Calculated properties

Crystal  Space group  observed  Method  Remark  Result
orthorhombic LiCaN (lithium calcium nitride)  Pna21, no. 33  -  DFT (r2SCAN)  -  volume 14 Å³/atom
orthorhombic Zn2NF  Pna21, no. 33  -  DFT (r2SCAN)  without LO-TO splitting  top optical phonon 772 cm-1
CdAl2SiP4  I-42m  -  DFT (r2SCAN)  -  shear modulus 47 GPa; Young's modulus 121 GPa
rhombohedral MgPdF6 (magnesium palladium fluoride)  R-3, no. 148  volume = 12.06 Å³/atom (diffraction)  DFT (r2SCAN)  -  volume 12 Å³/atom